Simulation summary

compound, space group, case, theory, remark, cell volume per atom [Å³ per atom], expt.
orthorhombic WSnS4, "Imma, orthorhombic", -, r2SCAN, -, 23, -
hexagonal TaVC2, "P63mc, hexagonal", -, PET-MAD-S 1.6 (machine-learned potential), -, 12, -
orthorhombic KAlZr2O6, "Amm2, orthorhombic", -, MACE-MPA-0 (machine-learned potential), -, 19, -
thortveitite-type Mn2P2O7, -, +0.5% biaxial strain in the (100) plane, AM05, -, 11, unstrained Mn2P2O7 (C2/m): volume = 11.45 Å³/atom (diffraction)
orthorhombic Hf3NbO8, "Amm2, orthorhombic", -3% uniaxial strain along [010], PET-OMat-S (machine-learned potential), -, 11, -
tetragonal Lu2MnAg5B2, "P4/mbm, tetragonal", -, PBE, -, 17, -
rutile WO2, P42/mnm, -, PW91, -, 11, WO2 (P21/c): volume = 11.09 Å³/atom (diffraction)
PbZrO3, P4mm, +1.5% biaxial strain in the (001) plane, PBEsol, -, 15, "unstrained PbZrO3 (Pbam): volume = 14.27 Å³/atom (100 K, diffraction)"
cubic Li2AgAl, "Fm-3m, cubic", -, PET-MAD-S 1.6 (machine-learned potential), -, 15, Li2AgAl (F-43m): volume = 16.00 Å³/atom (diffraction)
trigonal SnO2, "P3121, trigonal", -, PBE, -, 18, SnO2 (P42/mnm): volume = 11.91 Å³/atom (diffraction)
InAl2P3, P3m1, -, PET-OMat-S (machine-learned potential), -, 23, -
trigonal ScCuTe2, "P3m1, trigonal", +2% uniaxial strain along [11-20], PBE, -, 27, -
NbMo3As4, Pm, -, PET-MAD-S 1.6 (machine-learned potential), -, 17, -
monoclinic MgSe2O5, "C2/c, monoclinic", +1.2% uniaxial strain along [001], PET-OMat-S+D3(BJ) (machine-learned potential), -, 14, -
tetragonal ordered Cd0.5Zn0.5S, "P-4m2, tetragonal", -, PBE, -, 23, -
MnFeIn4O8, F-43m, +1% biaxial strain in the (001) plane, PBEsol, not the ground state, 13, -
tetragonal CdSc2Te4, "I-4, tetragonal", -1.5% uniaxial strain along [001], r2SCAN, -, 37, -
trigonal B4N3As, "P3m1, trigonal", -, GFN1-xTB (tight binding), -, 8, -
beta-WP2, -, +1.2% biaxial strain in the (001) plane, PBE, -, 15, unstrained WP2 (Cmc21): volume = 14.64 Å³/atom (diffraction)
NbMoCo6, P-6m2, -2.4% uniaxial strain along [11-20], PET-OMat-S (machine-learned potential), -, 12, -
YInAlGaO6, R3, +1% biaxial strain in the (0001) plane, PBEsol, -, 11, -
HfSn2GeO8, P2/m, -, PBE, -, 12, -
tetragonal Sr2ZrRuO6, "I4/m, tetragonal", +4.5% biaxial strain in the (001) plane, r2SCAN, -, 14, -
cubic HfTa3C4, "Pm-3m, cubic", +1% biaxial strain in the (111) plane, RPBE, -, 12, -